formula & space group & method & a-axis lattice constant [Å] & c [Å] & experiment \\
\hline
corundum-type Ta$_2$Mg$_4$O$_9$ & P$\bar{3}$c1, #165 & rVV10 & 5.211 & 14.195 & a = 5.165, c = 14.046 Å (diffraction) \\